Ba2ScSbO6 (No. 225)
functional: DFT-HSE06
calculated VBM–CBM gap: 5.46 eV
experiment: band gap 4.2 eV (powder, diffuse reflectance)

HfAu2Zn (No. 225)
functional: HISS
calculated VBM–CBM gap: 0.00 eV

hexagonal ZnS, strained +6.75% in shear between [1-100] and [0001]
functional: MS2
calculated VBM–CBM gap: 2.37 eV
experiment: unstrained ZnS (2H, P63mc): band gap 3.91 eV (2 K, gap at Gamma)

In2Ga2AlAs5 (No. 44)
functional: GW (G₀W₀@HSE06)
calculated VBM–CBM gap: 1.35 eV

ZrRh3B (No. 221)
functional: PBEsol+DMFT
calculated VBM–CBM gap: 0.00 eV

V8Pd (No. 139)
functional: PBEsol+DMFT
calculated VBM–CBM gap: 0.00 eV

Pt2CuAl4 (No. 123)
functional: HSE12
calculated VBM–CBM gap: 0.00 eV

V9Ti2Re (Cmmm), +2% biaxial strain in the (010) plane
functional: HSE03
calculated VBM–CBM gap: 0.00 eV

α-hexacelsian (BaAl2Si2O8)
functional: DFT-HSE06
calculated VBM–CBM gap: 6.73 eV

Sr2AuO2Br (No. 166), lattice fixed to that of Sr2AgO2Br
functional: DFT-HSE06
calculated VBM–CBM gap: 4.02 eV

NaMgSb (No. 129)
functional: DFT-HSE06
calculated VBM–CBM gap: 1.59 eV

AlB2N3 (No. 186)
functional: DFT-HSE06
calculated VBM–CBM gap: 5.24 eV

CsNaZn2Sb2 (No. 164)
functional: vdW-DF-cx
calculated VBM–CBM gap: 0.52 eV

Sn2Cu (No. 140)
functional: DFT-PBEsol
calculated VBM–CBM gap: 0.00 eV

Ag5Cu (No. 164)
functional: DFT-PBEsol
calculated VBM–CBM gap: 0.00 eV

CsAcTeSe (No. 160), ε_[11-20] = +0.5%, uniaxial
functional: HISS
calculated VBM–CBM gap: 2.96 eV